monoclinic zirconia (No. 14) / HSE06@PBE / computed lowest direct bandgap: 5.641 eV [measured: smallest direct gap = 5.3 eV (monoclinic, electron energy loss spectroscopy)]
monoclinic VScAs$_2$Br$_2$ (No. 6), uniaxial strain ∥ [010]: +1.5% / GW (G0W0 from PBE) / computed lowest direct bandgap: 1.103 eV
tetragonal Al$_3$InAs$_4$ (No. 115) / LDA / computed lowest direct bandgap: 1.289 eV
In2GaAlO6 (R3), +1.5% uniaxial strain along [11-20] / HSE06@PBE / computed lowest direct bandgap: 3.705 eV
tetragonal Li$_3$PS$_4$ (lithium thiophosphate) (No. 121) / RPBE+D3 / computed lowest direct bandgap: 2.913 eV
tetragonal Zn$_4$CdTe$_5$ (No. 119) / PBE / computed lowest direct bandgap: 0.906 eV
tetragonal NbTaNa$_2$O$_6$ (No. 123) / PBEsol / computed lowest direct bandgap: 2.001 eV
cubic AlSb (aluminum antimonide) (No. 216) / HSE06@PBE / computed lowest direct bandgap: 2.249 eV [measured: smallest direct gap = 2.3 eV (300 K)]